PtNi4 [R-3m], -1% biaxial strain in the (0001) plane / DFT (PBE) / volume per atom: 12.0 A^3/atom
CaSrTi2O6 [Pmm2, #25] / DFT (PBEsol) / volume per atom: 11.7 A^3/atom
hexagonal boron nitride, [1-100] axis strained uniaxially by -0.8% / rVV10 / volume per atom: 9.1 A^3/atom [expt.: unstrained BN (P63/mmc): volume 9.04 Å³/atom (diffraction)]
Ta2TiMoS8 [Pmm2, #25], +0.5% isotropic strain within the (010) plane / optB88-vdW / volume per atom: 19.4 A^3/atom
Cd2ZnSeTe2 [Imm2, #44] / DFT-LDA / volume per atom: 29.3 A^3/atom
TaCoAl2 [Fmmm, #69], [010] axis strained uniaxially by +1.6% / DFT (PBEsol) / volume per atom: 14.4 A^3/atom
nickel disilicide [Fm-3m, #225], at 16 GPa / GFN1-xTB (tight binding) / volume per atom: 13.2 A^3/atom [expt.: NiSi2 (Fm-3m) at ambient pressure: volume 13.17 Å³/atom (diffraction)]
SnSi2 [I-4m2, #119] / DFT-LDA / volume per atom: 23.9 A^3/atom
Pb2CdS3 [P-3m1] / RPBE / volume per atom: 26.0 A^3/atom
InB4N5 [R3m] / r2SCAN meta-GGA / volume per atom: 7.6 A^3/atom
aluminum orthotantalate [P-4m2, #115] / PET-OMat-S (machine-learned potential) / volume per atom: 10.1 A^3/atom [expt.: AlTaO4 (C2/m): volume 11.73 Å³/atom (diffraction)]
Ge2Si3 [R-3m, #166], +4.5% isotropic strain within the (11-20) plane / GFN1-xTB (tight binding) / volume per atom: 24.3 A^3/atom
sodium acid fluoride [R-3m, #166] / DFT (PBE) / volume per atom: 12.5 A^3/atom [expt.: volume 11.98 Å³/atom (diffraction)]
Al2TaNbO8 [I-4m2, #119] / MACE-MPA-0 (machine-learned potential) / volume per atom: 11.0 A^3/atom
NbTaV2O8 [Pm, #6], +1.5% isotropic strain within the (001) plane / DFT (PBE) / volume per atom: 11.5 A^3/atom
GdCrGe3 [P63/mmc] / PET-OMat-S (machine-learned potential) / volume per atom: 18.5 A^3/atom